Computed values

| Crystal | Space group | Case | Functional | Result | experiment |
|---|---|---|---|---|---|
| NaCl-type strontium sulphide | - | uniaxial [001] strain of +1% | optB86b-vdW | volume 27.3 Å³ per atom | unstrained SrS (Fm-3m): volume 27.26 Å³/atom (diffraction) |
| TaNb<sub>3</sub> | Fm-3m, #225 | - | PET-OMAD-S (machine-learned potential) | transverse speed of sound in a polycrystal 1.386 km/s; elastic Debye temperature 180.4 K | - |
| CdZn<sub>2</sub>Se<sub>3</sub> | I-4m2, #119 | - | DFT-PBEsol | computed band gap 0.86 eV | - |
| Ruddlesden-Popper strontium orthotitanate | - | (001) in-plane biaxial strain of -3% | PET-MAD-S 1.6 (machine-learned potential) | volume 13.1 Å³ per atom | unstrained Sr2TiO4 (I4/mmm): volume 13.58 Å³/atom (diffraction) |